Within PET-OMat-S (machine-learned potential), GePd2Pt2Si3 (space group Pm, monoclinic) (at 10 GPa) is found to have a mean atomic volume of 15 Å^3/atom.

CaO6SrTi2 (space group I-42m, tetragonal) (-4.5% biaxial strain in the (001) plane, other dimensions held) was studied in DFT (PBE), where its directionally averaged hole effective mass (harmonic mean) equals 0.870 mₑ, its strain energy equals 64.63 meV atom⁻¹ and its mean in-plane stress (negative in compression) equals -20.92 GPa.

Within PBE0@PBE, AsNa (space group P2_12_12_1, orthorhombic) (at 4 GPa) (remark: doubtful: the cell may not be fully relaxed) is found to have a theoretical E_gap of 1.8 eV.

Within HSE06@PBE, CdHgI4 (space group P-4m2, tetragonal) (-0.75% biaxial strain in the (001) plane) is found to have a theoretical Eg^dir of 2.388 eV.

Within DFT (PBEsol), Pt3Sn2Zn3 (space group Pmm2, orthorhombic) (-2% biaxial strain in the (010) plane) is found to have a mean atomic volume of 17 Å^3/atom.

A sheet of SSeW (-0.8% biaxial strain in its plane) was studied in PET-MAD-S 1.6 (machine-learned potential), where its lowest optical-branch frequency at the BZ center (negative for an imaginary mode) equals 187.8 cm⁻¹.

Within DFT (r2SCAN), Ge2IrPt (space group Pmc2_1, orthorhombic) (-3.6% biaxial strain in the (010) plane, other dimensions held) is found to have a theoretical E_gap of 0.0 eV.

Lu3Ni4Sb4Y (space group P-43m, cubic) (at 3 GPa) was studied in r²SCAN+rVV10, where its theoretical E_gap equals 0.3 eV.

Within r²SCAN+SOC, Pd2Pt (space group Cmcm, orthorhombic) (remark: doubtful) is found to have a N(E) within ~0.4 eV of EF of 1.447 states/eV per atom.

Within DFT (PBEsol), CNTi3 (space group R-3, rhombohedral) is found to have a N(E) within ~0.2 eV of EF of 0.723 states/eV per atom.

Within DFT (PBEsol), Fe2Ni5Pt (space group Cmmm, orthorhombic) is found to have a theoretical E_gap of 0.0 eV.

Within DFT (PBEsol), AsSb (space group P2/m, monoclinic) is found to have a mean atomic volume of 26 Å^3/atom. Experiment gives AsSb (R-3m) a volume of 25.35 Å³/atom (diffraction).